Calculations on B2 YMg (space group Pm-3m) with rSCAN yield a volume of 27.7 Å³ per atom. Experimentally, it has a volume of 27.20 Å³/atom (diffraction).
Calculations on RuNiAg2 (space group R3m) with MACE-MPA-0 (machine-learned potential) (remark: without LO-TO splitting) yield a highest zone-center phonon of 213 cm⁻¹.
Calculations on rhombohedral Bi (at 3 gigapascals) with GGA-PBE yield a lowest optical phonon at the zone centre (negative if imaginary) of 64.82 cm⁻¹.
With PET-MAD-S 1.6 (machine-learned potential), we obtain for Sc2GaAlN4 (space group I4/mmm) a formation energy of -1.45 eV per atom.
Calculations on Cu2ZnGeSe4 (space group I-4) (-1% uniaxial strain along [110]) with PET-MAD-S 1.6 (machine-learned potential) yield a volume of 21.7 Å³ per atom. When unstrained Cu2ZnGeSe4 (I-42m) is measured, the volume is 21.73 Å³/atom (diffraction).
With SCAN, we obtain for CoNi2AgAl4 (space group Pmmm) a magnetic moment of 0.14 μB per atom.
With r²SCAN, we obtain for HfZrTi2Se8 (space group C222) (biaxially strained by -0.75% in the (010) plane) an energy relative to the unstrained cell of 1.779 meV/atom and a mean in-plane stress, positive in tension of -1.446 GPa.
With GGA-PBE, we obtain for GaAl3N4 (space group R-3m) (biaxially strained by -0.75% in the (11-20) plane) a lattice constant c of 28.36 Å, a density of 4.962 g/cm³, a mean distance to the nearest neighbour of 2.036 Å, a shortest distance from Al to its first shell of neighbours of 2.024 Å, a longest distance from Al to its first shell of neighbours of 2.047 Å and a strain normal to the (11-20) plane of 0.244 %.
Calculations on TaNbAsP (space group Cm) with SevenNet-l3i5 (machine-learned potential) yield a bulk modulus of 182 GPa.
Calculations on PtAu (space group Pm-3m) with r²SCAN (remark: doubtful) yield an energy relative to the CuPt type structure of 96.82 meV/atom.
Calculations on Cs2K3AgO2Te (space group P-4m2) with GGA-PBEsol yield a formation energy of -0.99 eV per atom.
With PET-OMat-S (machine-learned potential), we obtain for AgAuCu3Al5 (space group Cm) a volume of 15.5 Å³ per atom.
With PBE+U, we obtain for Ca8MnSi2O14 (space group C2) a largest spin moment on one atom of 3.040 μB.
Calculations on CdIn2Se4 (space group I-42m) with PET-MAD-S 1.6 (machine-learned potential) yield a volume of 29.1 Å³ per atom.
With GGA-PBE, we obtain for MnPdGa (space group P-62m) a largest spin moment on one atom of 3.680 μB.
With GGA-PBEsol, we obtain for LiNbO3 (space group C2/m) (uniaxial [010] strain of -1.6%) an electron effective mass of 1.37 electron masses.
Calculations on a 2D sheet of WCSe (in-plane εxx = εyy = +1.5%) with GGA-PBEsol yield an energy relative to the unstrained cell of 5.490 meV/atom and a mean in-plane stress, positive in tension of 2.653 N/m.
Calculations on LiCaGa (space group P-6m2) (-0.8% biaxial strain in the (0001) plane) with r²SCAN yield a density of states within about 0.2 eV of the Fermi level of 0.768 states/eV per atom, an energy relative to the unstrained cell of 0.867 meV/atom and a mean in-plane stress, positive in tension of -0.699 GPa.
Calculations on MgSiN2 (space group R-3m) with PBE+D3(BJ) (remark: doubtful: it includes the strain energy of another functional's geometry) yield a formation energy of -1.09 eV per atom.
With GGA-PBE, we obtain for MgZn2O3 (space group Cc) a computed band gap of 1.46 eV. In the lab, MgZn2O3 (alloy, P63mc) shows a band gap of 3.99 eV (film, optical transmission).
Calculations on CuSnP2 (space group I-42d) with MACE-MPA-0 (machine-learned potential) yield a bulk modulus of 62 GPa.
With LDA, we obtain for nitratine (NaNO3) (at 6 gigapascals) (remark: without LO-TO splitting) a highest zone-center phonon of 1473 cm⁻¹. In experiments on NaNO3 (R-3c), the highest zone-centre phonon is 1384 cm⁻¹ (powder, film, micro-Raman).
Calculations on TiSiO4 (space group P2) (-3.6% strain along [010], no Poisson relaxation) with r²SCAN yield a mean distance to the nearest neighbour of 1.676 Å, a shortest distance from O to its first shell of neighbours of 1.607 Å and a longest distance from O to its first shell of neighbours of 1.818 Å.
With B3LYP+D3(BJ), we obtain for CdTe (uniaxial [001] strain of +1.2%) a computed smallest direct gap of 1.859 eV. Measurements on unstrained CdTe (F-43m) find a band gap of 1.45 eV (bulk).
With GGA-PBE, we obtain for Pt2NiCu3 (space group P-3m1) (-1% biaxial strain in the (0001) plane) a strain normal to the (0001) plane of 0.848 %.
Calculations on Zn6S2Se3Te (space group P3m1) with GGA-PBEsol yield a computed band gap of 0.26 eV.
Calculations on Ba2Fe4S3Se3 (space group Amm2) (+1.5% shear deformation between [010] and [001]) with WC (remark: doubtful) yield a density of states within about 0.4 eV of the Fermi level of 0.706 states/eV per atom, an energy relative to the unstrained cell of 0.343 meV/atom and a shear stress of 0.363 GPa.
With WC, we obtain for CuAl2-type CrSb2 (space group I4/mcm) (non-spin-polarized) a computed band gap of 0.00 eV. As measured, CrSb2 (Pnnm) has a band gap of 0.1 eV (single crystal, activated resistivity).
Calculations on GeC3O8 (space group C2) with AM05 yield an electron effective mass of 0.88 electron masses.
Calculations on YNi4B (space group P6/mmm) (biaxially strained by +3.6% in the (10-10) plane) with r²SCAN yield a density of states within about 0.4 eV of the Fermi level of 0.593 states/eV per atom, an energy relative to the unstrained cell of 29.25 meV/atom and a mean in-plane stress, positive in tension of 10.04 GPa.
With PBE+U, we obtain for SrCoGeO4 (space group Pnma) a volume of 14.5 Å³ per atom.
With GGA-PBEsol, we obtain for Zr2GeSiO8 (space group Pmmm) a formation energy of -2.69 eV per atom.